Computed values

With DFT (PBE), we obtain for cubic Cu3N (Pm-3m) a cell parameter a of 3.827 Å. As measured, Cu3N (Pm-3m) has a = 3.807 Å (ReO3 type).
Calculations on orthorhombic BaEr2ZnO5 (Pnma) with HSE06+D3 yield a cell parameter a of 12.104 Å, a cell parameter along the b axis of 5.608 Å and a unit-cell edge length c of 6.933 Å. Experiment gives it a = 12.303, b = 5.697, c = 7.048 Å (diffraction, on the paper's own axes).